With r2SCAN+rVV10, we obtain for the (010) surface of ZnWO₄ (No. 13) a semilocal EA of 4.10 eV and a depth of the valence band maximum below the vacuum level in semilocal DFT of 7.36 eV.

Calculations on the (0001) surface of BiSiTe₃ (No. 162) with r2SCAN+rVV10 yield a semilocal EA of 4.13 eV and a depth of the valence band maximum below the vacuum level in semilocal DFT of 4.91 eV.

With DFT (r2SCAN), we obtain for the (001) surface of Hg₃W₂O₉ (No. 11) a semilocal EA of 4.07 eV and a depth of the valence band maximum below the vacuum level in semilocal DFT of 6.47 eV.

With DFT (r2SCAN), we obtain for the (010) surface of Ca₄LuO(BO₃)₃ (No. 8) (remark: from the mean of two faces 0.8 eV apart; a learned potential puts a cut that couldn't be used 0.33 J/m² lower) a semilocal EA of 1.12 eV and a depth of the valence band maximum below the vacuum level in semilocal DFT of 6.24 eV.

With r2SCAN+rVV10, we obtain for the (11-20) surface of CdAlSbSe (R3m) a semilocal EA of 4.33 eV and a depth of the valence band maximum below the vacuum level in semilocal DFT of 5.22 eV.

Calculations on the (10-1) surface of Li₂C₂O₂N₈·4H₂O (No. 2) with r2SCAN+rVV10 yield a semilocal EA of 3.08 eV and a depth of the valence band maximum below the vacuum level in semilocal DFT of 6.58 eV.

Calculations on the (110) surface of CuAlTe2 (I-42d) with DFT (r2SCAN) yield a semilocal EA of 3.34 eV and a depth of the valence band maximum below the vacuum level in semilocal DFT of 5.00 eV.

With r2SCAN+rVV10, we obtain for the (111) surface of Cs2AgBiCl6 double perovskite (Fm-3m) (remark: about 0.7 eV less on a face of like energy) a semilocal EA of 3.37 eV and a depth of the valence band maximum below the vacuum level in semilocal DFT of 5.49 eV. Experimentally, Cs2AgBiCl6 (Fm-3m) has an ionisation energy of 6 eV (film, UPS).

Calculations on the (0001) surface of In6WO12 (R-3) with DFT (r2SCAN) yield a semilocal EA of 4.59 eV and a depth of the valence band maximum below the vacuum level in semilocal DFT of 7.30 eV.

With r2SCAN+rVV10, we obtain for the (01-12) surface of Ra₃Lu₄O₉ (No. 148) a semilocal EA of 0.53 eV and a depth of the valence band maximum below the vacuum level in semilocal DFT of 4.07 eV.

With r2SCAN+rVV10, we obtain for the (0001) surface of K₂PbBe₂F₈ (No. 166) (remark: the crystal distorts in a learned potential) a semilocal EA of -0.05 eV and a depth of the valence band maximum below the vacuum level in semilocal DFT of 6.04 eV.

With r2SCAN+rVV10, we obtain for the (010) surface of wurtz-stannite Li₂CdSnS₄ a semilocal EA of 3.87 eV and a depth of the valence band maximum below the vacuum level in semilocal DFT of 6.33 eV.

With r2SCAN+rVV10, we obtain for the (110) surface of TlInSe₂ (No. 140) (remark: about 1.4 eV more on a face of like energy) a semilocal EA of 3.41 eV and a depth of the valence band maximum below the vacuum level in semilocal DFT of 4.19 eV.

Calculations on the (100) surface of TaOI2 (C2/m) with r2SCAN+rVV10 yield a semilocal EA of 4.12 eV and a depth of the valence band maximum below the vacuum level in semilocal DFT of 5.22 eV.

With r2SCAN+rVV10, we obtain for the (101) surface of tetragonal YOF a semilocal EA of 0.95 eV and a depth of the valence band maximum below the vacuum level in semilocal DFT of 6.46 eV.

With r2SCAN+rVV10, we obtain for the (0001) surface of InSbO₃ (No. 148) a semilocal EA of 3.55 eV and a depth of the valence band maximum below the vacuum level in semilocal DFT of 4.60 eV.

Calculations on the (100) surface of Cs₂(OH)Cl (No. 11) with r2SCAN+rVV10 yield a semilocal EA of 0.76 eV and a depth of the valence band maximum below the vacuum level in semilocal DFT of 4.96 eV.

Calculations on the (110) surface of Hf₂TiO₆ (No. 136) with DFT (r2SCAN) yield a semilocal EA of 4.47 eV and a depth of the valence band maximum below the vacuum level in semilocal DFT of 7.53 eV.

With r2SCAN+rVV10, we obtain for the (100) surface of Tl₂NbOF₅ (No. 107) (remark: the crystal distorts in a learned potential) a semilocal EA of 3.20 eV and a depth of the valence band maximum below the vacuum level in semilocal DFT of 7.97 eV.

Calculations on the (100) surface of Ca3ZrO5 (I4/mcm) with r2SCAN+rVV10 (remark: a learned potential puts a cut that couldn't be used 0.19 J/m² lower; the crystal distorts in a learned potential) yield a semilocal EA of -0.25 eV and a depth of the valence band maximum below the vacuum level in semilocal DFT of 2.89 eV.

Calculations on the (100) surface of zircon-type BiVO₄ with r2SCAN+rVV10 yield a semilocal EA of 4.80 eV and a depth of the valence band maximum below the vacuum level in semilocal DFT of 7.61 eV.

Calculations on the (111) surface of SrYScTe₄ (No. 10) with r2SCAN+rVV10 yield a semilocal EA of 4.27 eV and a depth of the valence band maximum below the vacuum level in semilocal DFT of 4.73 eV.

With DFT (r2SCAN), we obtain for the (101) surface of TaBO₄ (No. 141) a semilocal EA of 3.34 eV and a depth of the valence band maximum below the vacuum level in semilocal DFT of 7.38 eV.

Calculations on the (102) surface of YZnAsO (No. 129) with r2SCAN+rVV10 yield a semilocal EA of 2.66 eV and a depth of the valence band maximum below the vacuum level in semilocal DFT of 4.25 eV.

Calculations on the (10-14) surface of KDyO₂ (No. 166) with r2SCAN+rVV10 (remark: 4f levels left out) yield a semilocal EA of 0.00 eV and a depth of the valence band maximum below the vacuum level in semilocal DFT of 4.43 eV.

Calculations on the (010) surface of Cs4Sb2O5 (Cm) with r2SCAN+rVV10 yield a semilocal EA of 1.78 eV and a depth of the valence band maximum below the vacuum level in semilocal DFT of 4.85 eV.

Calculations on the (001) surface of HoCrO₄Cl (No. 12) with r2SCAN+rVV10 (remark: 4f levels left out) yield a semilocal EA of 6.22 eV and a depth of the valence band maximum below the vacuum level in semilocal DFT of 7.78 eV.

Calculations on the (211) surface of pyrochlore Ca₂Ta₂O₇ with r2SCAN+rVV10 (remark: a learned potential puts a cut that couldn't be used 0.17 J/m² lower) yield a semilocal EA of 2.32 eV and a depth of the valence band maximum below the vacuum level in semilocal DFT of 5.09 eV.

With r2SCAN+rVV10, we obtain for the (0001) surface of ilmenite-type ZnTiO3 (R-3) a semilocal EA of 3.21 eV and a depth of the valence band maximum below the vacuum level in semilocal DFT of 6.67 eV.

Calculations on the (001) surface of Sr₂CaZr₃O₉ (No. 123) with r2SCAN+rVV10 (remark: a learned potential puts a cut that couldn't be used 0.48 J/m² lower; the crystal distorts in a learned potential) yield a semilocal EA of 1.06 eV and a depth of the valence band maximum below the vacuum level in semilocal DFT of 4.96 eV.

With r2SCAN+U+rVV10, we obtain for the (001) surface of Rb₂NiO₂ (No. 139) (remark: about 1.0 eV more on a face of like energy) a semilocal EA of 0.98 eV and a depth of the valence band maximum below the vacuum level in semilocal DFT of 3.63 eV.

With r2SCAN+rVV10, we obtain for the (111) surface of NaSr2IO6 (P21/c) (remark: a learned potential puts a cut that couldn't be used 0.13 J/m² lower) a semilocal EA of 3.00 eV and a depth of the valence band maximum below the vacuum level in semilocal DFT of 6.71 eV.